MACE-MPA-0 (machine-learned potential) gives ZnRuY2B (space group P4/mmm) a bulk modulus of 78 GPa.
r2SCAN meta-GGA predicts that Zn4RhCoMn2 (space group P4/mmm) (periodic 1/1 multilayer) has a formation energy of -0.2 eV per atom.
r2SCAN+D4 gives InAu2Sb (space group Amm2) (remark: doubtful: it includes the strain energy of another functional's geometry) a formation energy of -0.1 eV per atom.
r2SCAN+rVV10 gives a nanosheet of Bi2Pb2S5 (parallel-stacked bilayer, S on top of Bi) a lattice constant a of 4.085 Å, a mean distance to the nearest neighbour of 2.851 Å, a height between the outermost atoms of 29.99 Å and a spacing of the two layers' centres of 16.45 Å.
HSE06 hybrid DFT predicts that ScCdMgN (space group P2/m) (periodic 3/3 multilayer) has a computed band gap of 0.0 eV.
DFT-LDA predicts that AgInSTe (space group R3m) (remark: doubtful: it includes the strain energy of another functional's geometry) has a formation energy of -0.2 eV per atom.
r2SCAN meta-GGA gives ZnMgC (space group P4/nmm) (periodic 3/3 multilayer) a median energy of the optical transitions of 4.697 eV.
TPSS gives ordered Cs0.5K0.5BaSb (space group P-3m1) (periodic 1/1 multilayer) a volume of 41 Å³ per atom.
DFT (PBEsol) gives B2AsP (space group P-4m2) (periodic 3/3 multilayer) an onset of strong absorption (10 per μm) of 3.368 eV, a reflectance at 589 nm of 29.67 %, a refractive index at 589 nm of 3.393, an extinction coefficient at 589 nm of 0.006, a refractive index at 193 nm of 2.336 and an extinction coefficient at 193 nm of 3.563.
CAM-B3LYP gives Cd5ZnSeSTe4 (space group P3m1) (periodic 2/2 multilayer) a computed band gap of 4.1 eV.
HSE06 hybrid DFT predicts that AlGaO3 (space group R3c) has a computed band gap of 5.9 eV. When AlGaO3 (alloy, R-3c) is measured, the band gap is 6.45 eV (film, XPS energy-loss onset).
DFT (PBEsol) gives YGa2Sb (space group P4/mmm) a formation energy of -0.6 eV per atom.
WC gives Sr4GeSi3 (space group Pmm2) (remark: doubtful: it includes the strain energy of another functional's geometry) a formation energy of -0.6 eV per atom.
DFT (PBEsol) predicts that V2CoIrNi2Si6 (space group Pc) (2 + 2 superlattice) has a formation energy of -0.5 eV per atom.
r2SCAN+rVV10 predicts that HfCrCN (space group Pmma) (periodic 2/2 multilayer) has a magnetic moment of 0.6 μB per atom.
r2SCAN meta-GGA predicts that Ga2Al2WCrTi4 (space group Pm) (periodic 4/4 multilayer) has a formation energy of -0.3 eV per atom.
TASK predicts that PbCsP (space group R3m) has an electron effective mass of 0.22 electron masses.
DFT (PBEsol) gives Re4TaTi (space group F-43m) a volume of 16 Å³ per atom.
PET-OMAD-S (machine-learned potential) gives AuRbC2 (space group P42/mmc) a volume of 26 Å³ per atom.
DFT-LDA predicts that a sheet of GaSe (two layers, turned 180°, Se over Se) has an electron affinity of 4.2 eV.
SCAN+rVV10 gives ordered CoSi0.5Ge0.5 (space group C2/m) (periodic 2/2 multilayer) a density of states within about 0.4 eV of the Fermi level of 0.571 states/eV per atom.
WC predicts that TaN (space group P63/mmc) has a density of states within about 0.4 eV of the Fermi level of 0.181 states/eV per atom.
HSE12 predicts that CuSrP (space group P-6m2) has an elastic constant C44 of 35.05 GPa, a Poisson's ratio (Hill average) of 0.212, a longitudinal speed of sound in a polycrystal of 5.261 km/s, a transverse speed of sound in a polycrystal of 3.181 km/s and an elastic Debye temperature of 379.7 K.
r2SCAN+rVV10 gives MnNiS2 (space group P-4m2) a volume of 16 Å³ per atom.
DFT (PBEsol) gives Y3ZrIr2Rh2 (space group P4/mmm) (4 + 4 superlattice) a volume of 19 Å³ per atom.
DFT (PBEsol) gives CdLaCsS3 (space group Cmcm) a median energy of the optical transitions of 5.673 eV.
DFT (PBEsol) predicts that HgNd (space group Pm-3m) has a magnetic moment of 1.9 μB per atom.
MS2 predicts that Hf2ZrSe (space group Cmcm) (remark: doubtful: it includes the strain energy of another functional's geometry) has a formation energy of -0.7 eV per atom.
r2SCAN meta-GGA gives beta-MoB2 (space group R-3m) a density of states within about 0.4 eV of the Fermi level of 0.283 states/eV per atom.
DFT (PBEsol) gives PbSnCdCa4 (space group R3m) (periodic 1/1 multilayer) a formation energy of -0.6 eV per atom.
HSE06 hybrid DFT gives BiU2SbTe2 (space group P21/m) (periodic 2/2 multilayer) (remark: doubtful: it includes the strain energy of another functional's geometry) a formation energy of -1.1 eV per atom.
rev-vdW-DF2 predicts that a nanosheet of ordered Sn0.5Ge0.5Te has a computed smallest direct gap of 1.013 eV.